Compound & Space group & Functional & Remark & Theoretical energy gap [eV] & experiment \\
\hline
Pb$_3$BiAuS$_5$ (lead bismuth gold sulfide) & Cm, monoclinic & hybrid DFT (HSE06) & - & 0.52 & - \\
Co$_2$Al$_4$O$_9$ (cobalt aluminum oxide) & P$\bar{3}$, trigonal & GW (G0W0@r2SCAN) & - & 2.49 & - \\
Sc$_4$MgNa$_2$Si$_8$O$_{24}$ & C2/m, monoclinic & hybrid DFT (HSE06) & - & 6.47 & - \\
braggite Pt$_3$PdS$_4$ & - & hybrid DFT (HSE06) & - & 0.89 & - \\
BeCO$_3$ & R$\bar{3}$c, rhombohedral & hybrid DFT (HSE06) & - & 6.58 & - \\
TiNF & P4/nmm, tetragonal & hybrid DFT (HSE06) & - & 1.51 & - \\
In$_2$TeSe$_4$ & I4/m, tetragonal & hybrid DFT (HSE06) & - & 2.05 & - \\
Li$_{19}$Cu$_2$Zn$_3$Si$_8$ (lithium copper zinc silicide) & R3m, rhombohedral & DFT (r2SCAN) & - & 0.00 & - \\
Sc2VB5 & Cmcm & DFT (r2SCAN) & - & 0.00 & - \\
CuLaPO & P4/nmm, tetragonal & r2SCAN+rVV10 & - & 0.00 & - \\
Y2Sn3Te6 & C2/m & hybrid DFT (HSE06) & - & 0.74 & - \\
Sn$_3$As$_3$P & I2$_1$3, cubic & hybrid DFT (HSE06) & - & 1.17 & - \\
Cs$_2$Cd$_3$Te$_4$ (cesium cadmium telluride) & P4$_2$/mcm, tetragonal & hybrid DFT (HSE06) & - & 2.08 & Cs2Cd3Te4 (phase not stated): band gap = 2.5 eV \\
CuBS$_2$ & Pmc2$_1$, orthorhombic & DD-r2SCANH with spin-orbit coupling & - & 2.38 & CuBS2 (I-42d): band gap = 3.61 eV (powder, UV-Vis diffuse reflectance) \\
KTl$_5$O$_3$ (potassium thallium oxide) & P2/m, monoclinic & DFT (r2SCAN) & - & 0.60 & - \\
AlBe$_2$PN$_4$ & Pc, monoclinic & hybrid DFT (HSE06) & - & 6.57 & - \\
PbGeTeSe & Pmn2$_1$, orthorhombic & r2SCAN+rVV10 & - & 0.45 & - \\
Ca$_3$Cu$_2$Zn$_2$Sb$_4$ (calcium copper zinc antimonide) & P$\bar{3}$m1, trigonal & hybrid DFT (HSE06) & - & 0.20 & - \\
Ga$_3$NaN$_3$H & P3m1, trigonal & hybrid DFT (HSE06) & - & 2.70 & - \\
Rb$_2$PrInCl$_6$ (rubidium praseodymium indium chloride) & P2$_1$/c, monoclinic & hybrid DFT (HSE06) & 4f levels left out & 4.15 & - \\
PtGa$_2$O$_5$ (platinum gallium oxide) & C2/m, monoclinic & hybrid DFT (HSE06) & - & 3.58 & - \\
Zr3TiO8 & P21/c & hybrid DFT (HSE06) & - & 4.26 & - \\
Nb$_2$TaK$_3$B$_6$O$_{18}$ & Pmn2$_1$, orthorhombic & DD-r2SCANH with spin-orbit coupling & - & 6.67 & - \\
Sb$_2$Te$_3$ & Pnma, orthorhombic & hybrid DFT (HSE06) & - & 0.84 & Sb2Te3 (phase not stated): band gap = 0.3 eV (approximate value, p-type) \\
AlSiCN & Pmn21 & hybrid DFT (HSE06) & - & 3.68 & - \\
defect chalcopyrite Al$_2$ZnTe$_4$ & - & hybrid DFT (HSE06) & - & 2.53 & - \\
In$_2$MgGeP$_4$ & I$\bar{4}$, tetragonal & hybrid DFT (HSE06) & - & 1.66 & - \\
CsAu3S2 & P-3m1 & hybrid DFT (HSE06) & - & 2.86 & - \\
La$_3$Sb$_5$Te$_{12}$ & R3m, rhombohedral & optB86b-vdW & - & 0.41 & - \\
MoTi$_5$B$_4$C$_2$N$_2$ & R$\bar{3}$m, rhombohedral & DFT (r2SCAN) & - & 0.00 & - \\
InAgSr$_2$P$_2$H$_2$ & P2$_1$/m, monoclinic & DFT (r2SCAN) & - & 0.58 & - \\
Li3Se4 & P1 & r2SCAN+rVV10 & - & 1.32 & - \\